Calculated properties

When the gallium aluminum phosphide GaAlP₂ [R3m, #160] (in the GaAlAs₂ lattice) is calculated with SevenNet-0 (machine-learned potential), the lowest zone-center optical phonon frequency (negative if imaginary) is 113.7 1/cm.
When beta-Si₃N₄ (P = 16 GPa) is calculated with non-SCC DFTB (tight binding), the lowest zone-center optical phonon frequency (negative if imaginary) is 106.9 1/cm.
We ran WC on hcp Rh [P63/mmc] and found that its lowest zone-center optical phonon frequency (negative if imaginary) is 145.0 1/cm.
When LaGdCuO4 [Cmcm] is calculated with DFT (PBEsol), the net magnetization is 1.00 μ_B/atom.
When MnZn (Pm-3m) is measured, a = 3.07 Å (diffraction). We ran DFT (PBEsol) on intermetallic MnZn [Pm3̄m, #221] and found that its volumetric mass density is 7.858 g cm⁻³, its average nearest-neighbor distance ⟨d_NN⟩ is 2.547 Å, its unit-cell parameter a is 2.940 Å and its mean Mn-site bond distance (CN = 8) is 2.547 Å.
We ran DFT (PBEsol) on the tin silicide SnSi₇ [P4̄m2, #115] and found that its bulk modulus is 84 GPa.
We ran r2SCAN meta-GGA on Sn6SiC5 [Cm] (at 2 GPa) and found that its unit-cell parameter a is 13.80 Å, its lattice parameter b is 3.182 Å, its lattice parameter c is 10.81 Å, its volumetric mass density is 6.482 g cm⁻³, its average nearest-neighbor distance ⟨d_NN⟩ is 2.011 Å and its minimum first-shell distance around Sn is 2.117 Å.
In experiments on unstrained InN (P63mc), the band gap is 0.7 eV (300 K, direct). We ran HSEsol on the indium nitride InN (+3% (0001) biaxial strain) (remark: doubtful: the step to a band edge, which was taken from another method's bands, may not hold here) and found that its calculated energy gap is 0.40 eV.
When the sodium barium lutetium selenide Na₃BaLuSe₄ [P4̄3m, #215] (under uniaxial strain of +1% in the [001] direction) is calculated with DFT (PBEsol), the electron band mass is 0.30 m_0.
We ran DFT (PBEsol) on ZrPdTe₂S₂ [P2/m, #10] and found that its average volume per atom is 22.1 Å^3/atom.
When WMo [R-3m] (at 6 GPa) is calculated with DFT (PBE), the average volume per atom is 16.1 Å^3/atom.
When intermetallic PtPdGa₂ [P4/mmm, #123] is calculated with DFT (PBE), the average volume per atom is 15.5 Å^3/atom.
When NaSbTe2 [R-3m] is calculated with GLLB-SC, the electron band mass is 0.17 m_0.
We ran r2SCAN meta-GGA on an atomically thin sheet of W₃S₄Se₂ (+2.4% in-plane biaxial strain) (remark: doubtful) and found that its VBM depth below vacuum is 5.31 eV.
When RbH₈InN₄ [P4/n, #85] is calculated with DFT (PBEsol), the volumetric mass density is 2.811 g cm⁻³, the average nearest-neighbor distance ⟨d_NN⟩ is 1.245 Å, the unit-cell parameter a is 7.590 Å, the lattice parameter c is 5.422 Å and the mean In-site bond distance (CN = 4) is 2.120 Å.
We ran r2SCAN meta-GGA on hexagonal MgB₂ (under uniaxial strain of +3% in the [11̄00] direction) and found that its lowest zone-center optical phonon frequency (negative if imaginary) is 324.0 1/cm.
We ran DFT (PBEsol) on the zirconium titanium selenide ZrTiSe₄ [I4̄m2, #119] and found that its unit-cell parameter a is 5.179 Å, its lattice parameter c is 10.49 Å, its volumetric mass density is 5.369 g cm⁻³, its average nearest-neighbor distance ⟨d_NN⟩ is 2.557 Å, its minimum first-shell distance around Ti is 2.523 Å and its longest Ti–neighbour distance in the first coordination sphere is 2.590 Å.
In the lab, unstrained La2O3 (hexagonal, P-3m1) shows a static permittivity of 30. We ran DFT (PBE) on hexagonal La2O3 [P-3m1] (+3% biaxial strain in the (0001) plane, other dimensions held) and found that its static k value is 53.3.
When the lead silicide Pb₃Si [R3m, #160] is calculated with MACE-MPA-0 (machine-learned potential), the average volume per atom is 35.8 Å^3/atom.
In experiments on unstrained YIr2 (Fd-3m), the volume is 17.58 Å³/atom (diffraction). We ran MACE-MPA-0 (machine-learned potential) on C15 YIr₂ [Fd3̄m, #227] (-1% (001) biaxial strain) and found that its average volume per atom is 18.0 Å^3/atom.
We ran PET-MAD-S 1.6 (machine-learned potential) on MoSn3S8 [R-3m] (+1% biaxial strain in the (0001) plane) and found that its average volume per atom is 24.0 Å^3/atom.
We ran r2SCAN+rVV10 on BiSbSeTe2 [P1] and found that its calculated minimum direct band gap is 0.395 eV.
We ran DFT (PBE) on intermetallic CaMnPb₂ [I4̄m2, #119] ((001) biaxial strain, ε_∥ = +2%, ε_⊥ = 0) and found that its average nearest-neighbor distance ⟨d_NN⟩ is 3.095 Å, its minimum first-shell distance around Pb is 2.860 Å and its longest Pb–neighbour distance in the first coordination sphere is 3.606 Å.
When the platinum palladium silicide Pt₄Pd₂Si₃ [Amm2, #38] is calculated with rev-vdW-DF2, the average DOS within approximately ±0.2 eV of the Fermi level is 0.232 states/eV per atom.